Computed values

crystal	space group	case	theory	remark	result	measured
Si(100)-(2×1), with one H on each dimer atom	-	etch step (*Si)2(*SiH)SiH + I(g) → (*Si)2(*SiH)Si• + HI(g) (I• taking H), 1.18 nm² cell	HSE06-D3(BJ)//r²SCAN+rVV10	this method missed its lab check on barriers; a lower path may exist; its electronic state is in doubt; semilocal DFT tends to lower or remove radicals' barriers; the products lie above the transition state; the saddle covers only part of the step; without the halogen atom's spin-orbit coupling	E(TS) − E(separated reactants) -0.55 eV	-
W	Im$\bar{3}$m	suspended (111)-oriented film, 0.73 nm in thickness,, d = 8 ML, current parallel to [10$\bar{1}$], T = 300 K	PBEsol on rescaled r²SCAN geometries	not checked against measurements; functionals differ widely on its moments	G$_{ball}$/W 7.15 G₀/nm; Sharvin conductance per unit area 0.760 ×10¹⁵ S/m²; ratio of ballistic conductance per cross-sectional area to that of the bulk 0.838; bulk-normalized conductivity (CRTA, same τ as bulk) 0.236	-
wurtzite-structure GaN containing 16.7 at.% zinc and 8.33 at.% tantalum relative to total cations	-	no applied stress, one SQS realization with cell contents Ga$_{36}$Zn$_8$Ta$_4$N$_{48}$	PBEsol	the same calculation in r2SCAN+rVV10 missed its lab check	high-frequency relative permittivity ε$_∞$ perpendicular to c 6.36; ion-clamped dielectric constant parallel to c 6.61	-
amorphous InGaZnO4 of low density (5.24 g/cm³)	-	O atom (bonded to 1 In and 2 Zn; 2.50 Å from the defect) at interstitial H (charge -1; as H on metal; nearest metals Zn at 1.7 Å, Zn at 1.8 Å, Zn at 2.9 Å, In at 3.0 Å and Ga at 3.6 Å)	r2SCAN	such values missed their lab check; a learned potential made the glass; usually not the lowest form at this charge; includes a lasting rearrangement of the glass	¹⁷O quadrupole coupling constant (C_Q) 4.95 MHz; quadrupole asymmetry parameter η 0.78	-
gas-phase reaction Rh(C2H4)2Cp → Rh(C2H4)Cp + C2H4	-	-	a collision-limit estimate on r²SCAN-D4//PBE0-D3(BJ) with Lindemann falloff	not checked against measurements	upper-limit log10 k (k in s⁻¹) at 300 °C with 100 Pa of N$_2$ as bath gas 1.7	-
amorphous oxide of In and Ga in the atomic ratio 3:1	-	O atom (bonded to 3 In and 1 Ga; 3.46 Å from the defect) at an O vacancy holding two H (charge 0; as two H on metals; the missing O was bonded to 2 In and 2 Ga; nearest metals Ga at 2.1 Å, In at 2.1 Å, Ga at 2.2 Å, In at 2.5 Å and Ga at 3.3 Å)	r2SCAN	such values missed their lab check; a learned potential made the glass	¹⁷O quadrupole coupling constant (C_Q) 1.09 MHz; quadrupole asymmetry parameter η 0.85	-
amorphous oxide of Ga and Zn in the atomic ratio 1:5	-	O atom (bonded to 4 Zn; 3.08 Å from the defect) at an O vacancy holding one H (charge +1; as H on metal; the missing O was bonded to 4 Zn; nearest metals Zn at 1.8 Å, Zn at 1.9 Å, Zn at 1.9 Å, Zn at 2.7 Å and Ga at 3.8 Å)	LAK on r²SCAN geometries	such values missed their lab check; a learned potential made the glass; the sign means little, as η is near 1	¹⁷O quadrupole coupling constant (C_Q) -1.68 MHz	-
atomic N on F-precovered Ru(0001) (11.8 F/nm²)	-	surface cell area 1.02 nm²	rev-vdW-DF2	-	net Bader charge of the adsorbate -0.73 e; change in work function due to adsorption 0.46 eV; harmonic ν$_{max}$ of the adsorbate 564 cm-1	-
slab model of the tetragonal ZrO$_2$ (001) surface (P42/nmc, free-standing, 7 cation layers)	-	pristine surface, indexed using lattice parameters 3.6, 3.6 and 5.2 Å	r²SCAN+rVV10	not checked against measurements	avg. cation Bader charge, cation layer no. 1 from surface, avg. of both faces 2.60 e; avg. cation Bader charge, cation layer no. 2 from surface, avg. of both faces 2.67 e; avg. cation Bader charge, cation layer no. 3 from surface, avg. of both faces 2.68 e; avg. cation Bader charge, cation layer no. 4 from surface, avg. of both faces 2.68 e	-
bare WC(0001), ending in W	-	-	PBEsol ΔSCF on r²SCAN+rVV10 geometries	its lab check passed, but had no case like this	E$_B$(C 1s) in the bulk (interior line, E$_F$ = 0, calibrated to one experimental peak) 283.01 eV	-
amorphous indium gallium zinc oxide with an atomic ratio of In:Ga:Zn = 5:1:3	-	O atom (bonded to 4 In at 2.10 to 2.37 Å), pristine structure from quench run 3	r2SCAN	such values missed their lab check; a learned potential made the glass	¹⁷O quadrupole coupling constant (C_Q) 0.67 MHz; quadrupole asymmetry parameter η 0.34	-
gaseous HfCl2(OMe)2	-	name: dichlorodimethoxohafnium	binary-encounter-Bethe (BEB) theory on Hartree-Fock orbitals with an ωB97M-V threshold	not checked against measurements; Hartree-Fock's electronic state may differ from DFT's	total electron impact ionisation cross-section at 12 eV 0.291 Å²; total electron impact ionisation cross-section at 15 eV 2.01 Å²; total electron impact ionisation cross-section at 20 eV 5.88 Å²; total electron impact ionisation cross-section at 30 eV 11.7 Å²; total electron impact ionisation cross-section at 50 eV 16.7 Å²; total electron impact ionisation cross-section at 70 eV 18.0 Å²	-
Mg in place of one Si atom 1.5 Å below the Si-terminated IrSi(011) surface	-	axes b < a < c	rev-vdW-DF2	-	signed vertical distance of Mg above the clean slab's top atoms -1.70 Å; off-center displacement of Mg 0.35 Å; distance from the magnesium atom to its nearest iridium neighbor 2.56 Å; distance from the magnesium atom to its nearest silicon neighbor 2.67 Å; Bader charge on Mg 1.50 e; maximum host-atom displacement Δr$_{max}$ 0.37 Å	-
SiH$_3$ adlayer on the Si-terminated RhSi(011) surface (MnP-type structure, axes b < a < c)	-	surface cell area 1.58 nm²	r²SCAN+rVV10//rev-vdW-DF2	not checked against measurements	average formation energy per adsorbate with respect to SiH$_4$ and H$_2$ gases, 2.5 adsorbates/nm² -1.22 eV; average formation energy per adsorbate with respect to SiH$_4$ and H$_2$ gases, 3.8 adsorbates/nm² -1.11 eV; average formation energy per adsorbate with respect to SiH$_4$ and H$_2$ gases, 5.1 adsorbates/nm² -1.03 eV; average formation energy per adsorbate with respect to SiH$_4$ and H$_2$ gases, 6.3 adsorbates/nm² -0.93 eV; average formation energy per adsorbate with respect to SiH$_4$ and H$_2$ gases, 7.6 adsorbates/nm² -0.78 eV; average formation energy per adsorbate with respect to SiH$_4$ and H$_2$ gases, 10.1 adsorbates/nm² -0.52 eV	-
OH-terminated amorphous SiO$_2$ (4.1 OH nm⁻²)	-	TaCl5 adsorbed on a full inhibitor layer of (dimethylamino)trimethylsilane (bound by SiMe3(NMe2) + H* → SiC3H9* + C2H7N; 2.8 per nm²), less one molecule per cell,, cell footprint 1.45 nm², gas pressure set to 10 Pa	transition-state theory on HSE06-D3(BJ)//r²SCAN+rVV10	not checked against measurements; one patch of a glass that a learned potential made; the slab has a lower form; with estimated vibrations	log₁₀ of the equilibrium fractional surface coverage of the undissociated molecule at 400 °C, reactions excluded -6.5	-
MgF$_2$(110)	-	reaction Mg(NH3)* + NH3(g) → Mg(NH3)2* at a top Mg atom (originally bonded to 5 F), 1.58 nm² surface cell	RPBE//r²SCAN+rVV10	not checked against measurements; a state may be metastable	reaction energy of ligand uptake 0.21 eV	-
clean RuAl(110)	-	surface Ru atom (bonded to H, 6 Al and 4 Ru; level with the adsorbate-free surface's top heavy atom; one of 2 alike) beside intact adsorbed Al(NMe2)3, at a coverage of 1.00/nm²	r²SCAN on r²SCAN+rVV10 geometries	-	Ru Bader charge (ground state) -1.77 e; q$_{Bader}$(Ru) with the core hole (hole charge included) -1.60 e	-
gas-phase dissociation W(NtBu)(NMe2)2⁺ → W(NtBu)(NMe2) + NMe2⁺	-	-	ωB97M-V//ωB97X-D3(BJ)	not checked against measurements; a ground state's spin is unsure; the ion is taken intact, though it has a lower isomer	fragmentation energy at 0 K 7.17 eV	-
SiH$_4$ adsorbed on the β-Si$_3$N$_4$(0001) surface bearing 6.0 F and 6.0 NH groups per nm²	-	undissociated, 0.67 molecules/nm²	CCSD(T)-corrected RPA+rSE//r²SCAN+rVV10	not checked against measurements	adsorption energy, negative when adsorption is favourable -0.22 eV	-
Si$_2$Ti	Fddd	substitutional S on the Si site at a stacking fault on the (001) plane, displacement vector 1/4[110], lattice parameters b < a < c	r2SCAN	-	net atomic charge of S from Bader analysis, site nearest the fault plane -1.15 e; d$_{min}$(S–X) at the site nearest the fault plane, X = any neighboring atom 2.487 Å; Bader charge on S in the bulk-like region far from the fault -1.15 e; d$_{NN}$(S) far from the fault 2.473 Å; V$_{rel}$ (far from the fault) -0.9 Å^3	-
gaseous TaEt	-	name: ethyltantalum	ωB97X-D3(BJ)	-	r(Ta-C) (center to ligand) 2.092 Å	-
gas-phase DEA reaction GeH$_3$F + e⁻ → GeH$_3$ + F⁻	-	-	B2GP-PLYP-D3(BJ)//ωB97X-D3(BJ)	not checked against measurements	thermodynamic threshold energy at 0 K 2.00 eV	-
adsorbate-free Mo(110)	-	surface Mo atom (bonded to H and 10 Mo, and to Ga of the adsorbate; 0.1 Å above the adsorbate-free surface's top heavy atom) beside intact adsorbed GaEt3, at a coverage of 0.89/nm²	PBEsol ΔSCF on r²SCAN+rVV10 geometries	its lab check passed, but had no case like this; at best metastable, as a reacted form is lower	Mo 3d5/2 core-electron binding energy (CEBE) from E$_F$ on a scale anchored to one measured line 227.78 eV; Mo 3d5/2 chemical shift referenced to the substrate's own Mo 3d5/2 line -0.11 eV	-
hydroxylated (0001) surface of wurtzite ZnO with 5.6 bridging OH groups per nm²	-	surface Zn atom (bonded to 3 O, and to Cl of the adsorbate; 1.3 Å below the adsorbate-free surface's top heavy atom) beside reacted SiCl4 (split into Cl3Si (on O) and Cl (on Zn)), at a coverage of 0.92/nm²	r²SCAN+rVV10	the slab has an unscreened polarization field; other products may be lower	distance from Zn to its nearest bonded O neighbour 1.96 Å; longest Zn–O bond length 1.98 Å; Zn(surface)-Cl(adsorbate) bond distance 2.27 Å	-
Al2O3	-	recoiling Al atom, corundum structure, bonded to 6 O, 190-atom cell at 0 K, kicked along [0.05 0.95 -1 -0.04], 38° from pointing at a bonded neighbour, on a line that passes 0.8 Å from the O atom 4.3 Å ahead, one trajectory after a recoil of 17.2 eV	r²SCAN molecular dynamics	-	potential energy relative to the perfect crystal at 36.51 fs 11.75 eV; potential energy relative to the perfect crystal at 56.94 fs 11.98 eV; potential energy relative to the perfect crystal at 83.19 fs 11.35 eV; potential energy relative to the perfect crystal at 120.68 fs 11.15 eV; potential energy relative to the perfect crystal at 180.68 fs 10.19 eV	-
isolated slab with 6 metal-atom layers built from bulk ferroelectric Pca21 Hf$_{0.5}$Zr$_{0.5}$O$_2$ in the (100) orientation	-	polar c axis, layer-by-layer Hf/Zr ordering, 1 adsorbed H$_2$O per face per 26 Å² surface unit cell	HSE06 on r²SCAN+rVV10 geometries	not checked against measurements	energy with respect to the bulk monoclinic (P21/c) phase and isolated H$_2$O at 0 K 170.0 meV per cation; energy of the parent bulk crystal relative to the bulk monoclinic (P21/c) phase 66.5 meV per cation	-
H interstitial near the amorphous HfO$_2$/amorphous InGa$_3$Zn$_2$O$_8$ interface	-	amorphous InGa$_3$Zn$_2$O$_8$ layer, 1.2 Å away from interface 2, bonded to 1 oxygen when the charge is +1 and to 2 zinc when it is -1	HSE06	one site in one model; one charge is only metastable; the glass itself may hold the carrier; not converged with the cell's size; this method missed its lab check; includes rebonding	configuration coordinate displacement ΔQ for the +1/-1 transition 25.0 amu^½ Å	-
amorphous ZrO2 between TiN(001) electrodes with 5.2 more O per nm²	-	N atom (bonded to 5 Ti at 1.98 to 2.44 Å; 2.7 Å from the defect's centre; in the electrode's outer plane) at interstitial O (1.9 Å into the amorphous ZrO2 from the electrode's outer plane) in a stack	LAK ΔSCF on r²SCAN geometries	atoms' shifts narrowly missed their lab check; one small model of the interface; includes a wider rearrangement of the stack	N 1s core-level shift (CLS) referenced to the same atom in the defect-free cell -0.27 eV	-
distorted rutile MoO$_2$	-	-	rev-vdW-DF2	-	cell volume per atom 11.0 A^3/atom	volume = 10.96 Å³/atom (diffraction)
amorphous In-Ga-Zn oxide (In:Ga:Zn = 1:1:2)	-	In atom (bonded to 5 O; 2.34 Å from the defect) at an O vacancy (charge +2; the missing O was bonded to 1 In, 1 Ga and 2 Zn; nearest metals Zn at 1.8 Å, In at 2.3 Å, Zn at 2.5 Å, Zn at 3.0 Å and Ga at 3.1 Å)	r2SCAN	not checked against measurements; a learned potential made the glass; includes a lasting rearrangement of the glass; without the cell's charged background, about 0.2 eV higher per unit of positive charge; with the core hole its sign may differ	initial-state chemical shift of the In 1s binding energy from its mean in the defect-free film 0.11 eV; In 1s BE shift (initial state only, same atom, defective minus pristine) 0.04 eV	-
Ir thermal ALD on Ir(111) with IrH(CO)$_4$ as the precursor and N$_2$O as the co-reactant	-	doses: 10 Pa for 2 s then 100 Pa for 10 s, with 5 s purges	a mean-field microkinetic model on rev-vdW-DF2 (worse than guessing on published processes)	this model missed its lab check; the model has no sink for the precursor's carbon, so any that stays limits growth; rests on which adsorbates are assumed to crowd each other; the film may be impure	low-temperature edge of the ALD window for temperatures scanned from 50 to 400 °C 50 °C	-
the reaction CH2NH* → CH2* + NH* on Al-terminated θ-CuAl2(001)	-	-	optB88-vdW//rev-vdW-DF2	not checked against measurements	energy change of the surface reaction, each species adsorbed on its own -1.02 eV	-